First-principles data

As measured, YN (Fm-3m) has a volume of 14.65 Å³/atom (diffraction). rock-salt YN [Fm-3m] was studied in rev-vdW-DF2, where its volume equals 14.6 Å³ per atom. Experimentally, Y2O3 (Ia-3) has a volume of 14.87 Å³/atom (diffraction). Within PBEsol, Y2O3 [R-3c, rhombohedral] is found to have a volume of 14.3 Å³ per atom.